First-principles data

[DFT (PBEsol)] D019 Fe₃Ga, under biaxial strain of -1.5% in the (0001) plane: strain normal to the (0001) plane = 0.825 %
[HSE06 hybrid DFT] BaSrLa₂N₂O₂ [R3m], R3m configuration, 20% heteroatomic pairs: volume = 18.9 Å³ per atom
[DFT-LDA] BaAlO₃ [Pm3̄m]: Poisson's ratio (Hill average) = 0.312, longitudinal speed of sound in a polycrystal = 6.472 km/s, transverse speed of sound in a polycrystal = 3.386 km/s, elastic Debye temperature = 500.2 K
[DFT (PBEsol)] TiMnFePt [Pmmm], +2.4% axial strain in the [001] direction: lattice constant a = 3.348 Å, lattice constant b = 3.922 Å, lattice constant c = 4.070 Å, density = 10.99 g/cm³, mean distance to the nearest neighbour = 2.578 Å, shortest distance from Fe to its first shell of neighbours = 2.578 Å
[r2SCAN meta-GGA] Y₄AuAsSe₂ [P2/m], +1.6% axial strain in the [010] direction: volume = 24.9 Å³ per atom
[HSE06 hybrid DFT] Ta₂RhPt [Cmmm] (remark: doubtful: it includes the strain energy of another functional's geometry): formation energy = -0.70 eV per atom
[HISS] Co₅Al₇ [Amm2], shear strain of +3% between the [100] and [010] directions (remark: doubtful: the cells may be in different spin or electronic states, so their differences needn't come from the stated change): magnetic moment = 0.51 μB per atom
[SevenNet-l3i5 (machine-learned potential)] VRu₇ [P6̄m2]: volume = 13.9 Å³ per atom
[DFT-LDA] TaWPtS₆ [Cm]: calculated band gap = 0.00 eV
[PET-OMat-S (machine-learned potential)] YMnFeSi₂ [C2]: volume = 15.3 Å³ per atom
[SevenNet-l3i5 (machine-learned potential)] MnRh₂Se₄ [C2/m]: shear modulus (Hill average) = 17.61 GPa, Young's modulus (Hill average) = 45.62 GPa, Poisson's ratio (Hill average) = 0.295, longitudinal speed of sound in a polycrystal = 3.017 km/s, transverse speed of sound in a polycrystal = 1.626 km/s, elastic Debye temperature = 197.3 K
[BLYP] AlB2-type CrB2 [P6/mmm]: density of states within about 0.2 eV of the Fermi level = 0.673 states/eV per atom, mean Fermi velocity = 3.017 10⁵ m/s, spin polarisation near the Fermi level = 49.87 %, largest spin moment on one atom = 1.516 μB; vs experimental value: ordered moment 0.5 μB (for Cr, in a cycloidal order, by neutron scattering, on a very thin sample)